Q: What does HSE06 give for LuSb₃F₁₂ (Cm, No. 8)?
A: The calculated band-gap energy is 6.08 eV.

Q: What does HSE06 give for lithium manganese iron oxide (LiMn₂FeO₄) (I4̄, No. 82)?
A: The calculated band-gap energy is 2.40 eV.

Q: What does HSE06 give for ThHfO4 (C2/c)?
A: The calculated band-gap energy is 6.45 eV.

Q: What does HSE06 give for cesium palladium fluoride (Cs₂PdF₅) (P4/mmm, No. 123)?
A: The calculated band-gap energy is 3.01 eV.

Q: What does r2SCAN give for bismuth copper fluoride (BiCu₂F₇) (C2/c, No. 15)?
A: The calculated band-gap energy is 1.40 eV.

Task: estimate the HSE06 result for cesium scandium hafnium oxide (CsScHfO₄) (P2₁/m, No. 11).
Answer: calculated band-gap energy 5.43 eV

Task: estimate the PBE result for ScCo2Si2 (I4/mmm).
Answer: calculated band-gap energy 0.00 eV

Q: What does HSE06 give for Cs₂TlSbI₆ (C2/m, No. 12)?
A: The calculated band-gap energy is 1.56 eV.

Task: estimate the HSE06 result for Li₂SiTeO₆ (C2, No. 5).
Answer: calculated band-gap energy 5.34 eV

Task: estimate the HSEsol result for strontium copper thorium telluride (SrCu₂ThTe₄) (P3̄m1, No. 164).
Answer: calculated band-gap energy 0.08 eV

Q: What does HSE06 give for NbS2IBr (P-1)?
A: The calculated band-gap energy is 2.26 eV.

Q: What does r2SCAN+rVV10 give for cesium molybdenum iodide (CsMoI₄) (R3m, No. 160)?
A: The calculated band-gap energy is 1.57 eV.

Q: What does r2SCAN+rVV10 give for copper molybdenum chloride (Cu₃Mo₂Cl₉) (Cm, No. 8)?
A: The calculated band-gap energy is 1.59 eV.

Task: estimate the HSE06 result for sodium barium technetium hydride (NaBa₂TcH₆) (Fm3̄m, No. 225).
Answer: calculated band-gap energy 2.15 eV

Task: estimate the HSE06 result for potassium chromium fluoride (KCr₂F₆) (P2₁/c, No. 14).
Answer: calculated band-gap energy 2.98 eV

Task: estimate the HSE06 result for Y2GeIBr (P3m1).
Answer: calculated band-gap energy 0.51 eV

Task: estimate the HSE06 result for Ba2CaMoO6 (I4/m).
Answer: calculated band-gap energy 3.54 eV

Task: estimate the r2SCAN result for AgAuF5 (P-1).
Answer: calculated band-gap energy 0.70 eV

Task: estimate the r2SCAN result for Li₃SbO₄ (P1̄, No. 2).
Answer: calculated band-gap energy 2.69 eV

Task: estimate the HSE06 result for strontium erbium oxide (Sr₃Er₄O₉) (R3, No. 146) (remark: 4f levels left out).
Answer: calculated band-gap energy 5.19 eV

Task: estimate the r2SCAN+D4 result for ThOTe (P4/nmm).
Answer: calculated band-gap energy 0.65 eV
In the lab, it shows an optical gap of 1.45 eV (at an unstated temperature, by optical absorption, on a single crystal).

Task: estimate the HSE06 result for vanadium bromide (VBr₂) (R3̄m, No. 166).
Answer: calculated band-gap energy 4.07 eV

Q: What does HSE06 give for yttrium cobalt telluride (YCoTe) (F4̄3m, No. 216)?
A: The calculated band-gap energy is 1.30 eV.

Task: estimate the r2SCAN result for titanium molybdenum nickel boride (TiMoNi₂B₂) (Pmn2₁, No. 31).
Answer: calculated band-gap energy 0.00 eV